Calculated properties

We ran optB88-vdW on ZnAl (R-3m) and found that its DOS within ~0.2 eV of E_F is 0.342 states/eV per atom and its mean magnitude of the group velocity on the Fermi surface is 14.02 10⁵ m/s.

We ran GFN1-xTB (tight binding) on AlB7N8 (#25) (remark: doubtful: it relaxed to a cell whose proportions differ from the given one's by over 8%) and found that its CBM effective mass is 1.27 mₑ.

When W2MoReTe8 (#6) is calculated with optB88-vdW, the theoretical VBM–CBM gap is 0.00 eV.

When SiGe3O8 (#5) (+1% uniaxial strain parallel to [010]) is calculated with GLLB-SC, the direction-averaged hole mass m_h (harmonic mean) is 3.169 mₑ.

We ran PBEsol on L12 PtFe3 (#221) and found that its net magnetic moment μ is 2.06 μ_B/atom. As measured, PtFe3 (Pm-3m) has a saturation moment per atom of 2.15 μB.

We ran r2SCAN on spinel MgRh2O4 and found that its theoretical minimum direct band gap is 1.560 eV.

We ran PET-OMAD-S+D3(BJ) (machine-learned potential) on InPS4 (#82) (at 3 GPa) and found that its cell volume per atom is 20.4 A^3/atom. In experiments on InPS4 (I-4) at ambient pressure, the volume is 23.87 Å³/atom (diffraction).

We ran PBE+D3(BJ) on TiW2MoS8 (#156) (+3% uniaxial deformation along [11-20], cell otherwise fixed) (remark: doubtful) and found that its DOS within ~0.4 eV of E_F is 0.138 states/eV per atom.

We ran TPSS on orthorhombic CuSe (remark: doubtful: it includes the strain energy of another functional's geometry) and found that its energy relative to the P63/mmc phase is -13.89 meV per atom.

When MgScGaO4 (#160) is calculated with PBEsol (remark: without LO-TO splitting), the highest Γ-point phonon frequency is 662 cm^-1.

We ran PBEsol on CoNiAl2 (#123) ((100) in-plane biaxial strain of -1.2%) and found that its theoretical VBM–CBM gap is 0.00 eV.

We ran MACE-MPA-0 (machine-learned potential) on ZrTi3TaN5 (#107) and found that its Voigt–Reuss–Hill shear modulus is 121.2 GPa, its VRH Young's modulus is 315.5 GPa, its stiffness matrix element C11 is 448.9 GPa, its stiffness matrix element C12 is 240.0 GPa, its stiffness matrix element C13 is 151.8 GPa and its stiffness matrix element C33 is 411.9 GPa.

When AlBiO3 (#148) ((0001) in-plane biaxial strain of +2.4%) is calculated with PBE+D3(BJ) (remark: doubtful: the reference from which the result counts may be unsound), the relative change in the (0001) interplanar spacing is -5.998 %.

We ran rigid-ion Morse (force field) on ZnGeO3 (#15) (+3.6% uniaxial deformation along [001], cell otherwise fixed) and found that its energy relative to the unstrained structure is 10.01 meV per atom and its uniaxial stress (+ tensile, − compressive) is 6.704 GPa.

When ZrVN2 (#166) (at 4 GPa) is calculated with PBEsol, the DOS within ~0.2 eV of E_F is 0.474 states/eV per atom and the mean magnitude of the group velocity on the Fermi surface is 4.601 10⁵ m/s.

We ran MACE-MPA-0 (machine-learned potential) on Ba2BiTaO6 (#14) and found that its cell volume per atom is 16.2 A^3/atom.